First-principles data

Ag2 B1 (space group P4_2/mnm) by PET-MAD-S 1.6 (machine-learned potential) (remark: without LO-TO splitting) -> ω_max(Γ) 491 cm^-1
Al1 La1 Ru1 (space group Imma), +2.25% biaxial strain in (001), no Poisson relaxation by PBE -> density of states within about 0.2 eV of the Fermi energy 0.670 states/eV per atom, strain energy 11.38 meV atom⁻¹, average in-plane stress (σxx + σyy)/2 (tensile > 0) 3.973 GPa
L12 MnNi3 (space group Pm-3m) by MS2 -> density of states within about 0.2 eV of the Fermi energy 0.463 states/eV per atom, spin polarisation near the Fermi level 10.26 %, largest local magnetic moment (spin contribution) 3.440 Bohr magnetons; vs experiment: ordered moment 3.18 μB (Cu3Au type, ordered, for Mn, 298 K, neutron diffraction)
Cd3 Ge3 S1 Te5 (space group Pmmm) by PBE -> formation energy from the elements -0.19 eV/atom
TaRu3C4 (space group Cmmm) by PBE -> formation energy from the elements 0.50 eV/atom
Ba2 O6 Pb1 Zr1 (space group P4/mmm) by r²SCAN -> atomic volume 15.4 Å³ per atom
Mg1 O3 Zn2 (space group C2/m) by PBE0@PBE -> calculated minimum direct band gap 4.339 eV; vs experiment: Mg1 O3 Zn2 (alloy, P63mc): band gap 3.99 eV (film, optical transmission)
Ge3 W5 (space group P6_3/mcm), (10-10) in-plane biaxial strain of -1% by PBEsol -> unit-cell edge length c 5.092 Å, density 15.79 g/cm3, average nearest-neighbour interatomic distance 2.538 Å, distance from tungsten to the closest atom in its first coordination shell 2.530 Å, maximum first-shell W–neighbour separation r_max 3.232 Å, εzz (z normal to the (10-10) plane) 0.991 %